DFT results

With r2SCAN, we obtain for CuAu-ordered In0.5Ga0.5P (P-4m2, no. 115) a formation energy of -0.42 eV/atom. Calculations on GaPd2 (Pnma, no. 62) with r2SCAN yield a formation energy of -0.64 eV/atom. Measurements on it find a formation enthalpy of -193 kJ/mol (give or take 0.021, by high-temperature direct synthesis calorimetry). With r2SCAN+rVV10, we obtain for As2S3 (arsenious sulfide) (C2, no. 5) a formation energy of -0.16 eV/atom. In experiments on As2S3 (orpiment, P21/c), the formation enthalpy is -96.2 kJ/mol (298.15 K). Calculations on HfGeCl6 (R-3, no. 148) with r2SCAN+rVV10 yield a formation energy of -1.68 eV/atom. With r2SCAN, we obtain for Be2TeS (I-42d) a formation energy of -0.77 eV/atom. Calculations on FeO(OH) (iron(III) oxyhydroxide) (R3m, no. 160) with r2SCAN+rVV10 yield a formation energy of -1.42 eV/atom. In the lab, FeO(OH) (goethite (α), Pnma) shows a formation enthalpy of -559.3 kJ/mol (298 K). With r2SCAN, we obtain for Mg3S2O10H2 (P4_32_12, no. 96) a formation energy of -2.08 eV/atom. With r2SCAN, we obtain for ReMnB2 (Pmc21) a formation energy of -0.38 eV/atom. With PBEsol, we obtain for TaTi3N4 (Pm-3m, no. 221) a formation energy of -1.73 eV/atom. Calculations on WSb2 (C2/m, no. 12) with r2SCAN+rVV10 yield a formation energy of 0.26 eV/atom. With r2SCAN, we obtain for VO (R-3) a formation energy of -2.24 eV/atom. Experimentally, VO (face-centred cubic, Fm-3m) has a formation enthalpy of -431.8 kJ/mol (298 K). Calculations on Ca4LuO(BO3)3 (LuCOB) (Cm, no. 8) with r2SCAN yield a formation energy of -3.23 eV/atom. Calculations on AlVO4 (aluminium orthovanadate) (C222_1, no. 20) with r2SCAN+U yield a formation energy of -2.75 eV/atom. With r2SCAN, we obtain for CoFe3Ge4 (R3, no. 146) a formation energy of 0.08 eV/atom. With r2SCAN, we obtain for HfMg4N4 (P2/m, no. 10) a formation energy of -1.01 eV/atom. With r2SCAN, we obtain for Nb3MnS6 (P6_322, no. 182) a formation energy of -1.32 eV/atom.